Simulation summary

Crystal	Space group	System	Method	Remark	Result	expt.
magnesium indium selenide (MgIn2Se4)	I-4	Te substitutional on Se (Te(Se)), sublattice concentration 1/20	hybrid DFT (HSE06)	-	computed widest band gap in the vicinity of the Fermi level 2.164 eV; computed energy of the lowest unoccupied state relative to the highest occupied state 2.164 eV	-
alpha-dimagnesium tricarbide	-	-	DSH	-	computed widest band gap in the vicinity of the Fermi level 2.961 eV; computed energy of the lowest unoccupied state relative to the highest occupied state 2.961 eV	-
molybdic anhydride (MoO3)	P1	-	DD-r²SCANH	-	computed widest band gap in the vicinity of the Fermi level 3.196 eV; computed energy of the lowest unoccupied state relative to the highest occupied state 3.196 eV	MoO3 (Pnma): optical gap 3.05 eV (approximate)
Y3Sc2InN6	P2/m	neutral antisite Sc on the Y sublattice (Sc(Y)) (site 1 of 2), 24-atom host supercell	hybrid DFT (HSE06)	-	computed widest band gap in the vicinity of the Fermi level 1.468 eV; computed energy of the lowest unoccupied state relative to the highest occupied state 1.468 eV	-
CaMg2AsSb	P3m1	neutral Sb-site vacancy (V(Sb)), 45-atom host supercell	hybrid DFT (HSE06)	-	computed widest band gap in the vicinity of the Fermi level 1.652 eV; computed energy of the lowest unoccupied state relative to the highest occupied state 0.000 eV	-
wurtzite zinc telluride	-	Fe substitutional on Zn (Fe(Zn)), 5.56% Fe doping	hybrid DFT (HSE06)	doubtful	computed widest band gap in the vicinity of the Fermi level 2.248 eV	ZnTe (P63mc): band gap 2.3 eV (nanostructure, micro-photoluminescence of single nanowires at room temperature)
CsRbHOCl	Cm	-	DFT-LDA	-	computed widest band gap in the vicinity of the Fermi level 2.895 eV; computed energy of the lowest unoccupied state relative to the highest occupied state 2.895 eV	-
Na3LiWO5	P-1	neutral W-on-Na antisite (site 2 of 3), 40-atom cell	DFT (r2SCAN)	-	computed widest band gap in the vicinity of the Fermi level 1.838 eV; computed energy of the lowest unoccupied state relative to the highest occupied state 0.785 eV	-